DSH run on ordered Cs0.25Rb0.25K0.5Br (No. 10), with the lattice vectors of CsRbK2Cl4 finished: theoretical minimum direct band gap = 7.790 eV
SevenNet-0 (machine-learned potential) run on Al4NiZn (No. 141) finished: formation enthalpy = -0.3 eV per atom
v2-sregTM run on In4N3P (No. 6) finished: theoretical band gap Eg = 0.0 eV
r2SCAN run on Cu2InO4Sc (No. 12) finished: avg. NN distance at the Sc site (6 neighbors) = 2.133 Å
LDA run on AlMo2O8Tl (No. 164) finished: theoretical band gap Eg = 3.9 eV
r2SCAN run on Ga2Al4N5As (Cm) finished: lattice constant a = 17.23 Å, lattice parameter b = 3.259 Å, c-axis lattice parameter = 5.266 Å, density = 4.406 g/cm3, mean nearest-neighbour distance = 1.939 Å, interaxial angle β in the conventional cell = 90.41 deg
PBEsol run on CsGaMg2Se4 (No. 121) finished: theoretical minimum direct band gap = 1.222 eV
PBEsol run on Ag2Al3Cu (No. 65), with the lattice vectors of Ru2CuAl3 finished: minimum optical phonon frequency ω_min at the Γ point (imaginary modes negative) = 30.38 cm^-1
r2SCAN+D3(BJ)-ATM run on Cl6InLiNa2 (No. 146) finished: ε(0) = 6
HSE06 run on ordered TlCd0.5Zn0.5F3 (No. 225), with the lattice vectors of Cs2CdZnF6 finished: minimum optical phonon frequency ω_min at the Γ point (imaginary modes negative) = 26.61 cm^-1
r2SCAN run on ordered In0.5Al0.5BP2 (No. 25), pressure: 5 GPa finished: minimum optical phonon frequency ω_min at the Γ point (imaginary modes negative) = 87.74 cm^-1
PBEsol run on antifluorite Li2S finished: volume = 15 Å^3/atom; vs measured: volume = 15.62 Å³/atom (diffraction)
PBEsol run on Br6Na2SnSr (No. 146), with the lattice vectors of Na2CaSnBr6 (remark: without LO-TO splitting) finished: top zone-centre optical mode = 170 cm^-1
HSEsol run on BPt (No. 194) finished: volume = 11 Å^3/atom; vs measured: volume = 9.91 Å³/atom (diffraction)
SevenNet-0 (machine-learned potential) run on Pt3Rh (No. 221) finished: volume = 15 Å^3/atom
r2SCAN run on 1T-PtS2, +3% equibiaxial strain in (10-10) finished: theoretical band gap Eg = 0.8 eV; vs measured: unstrained PtS2 (P-3m1): band gap = 0.95 eV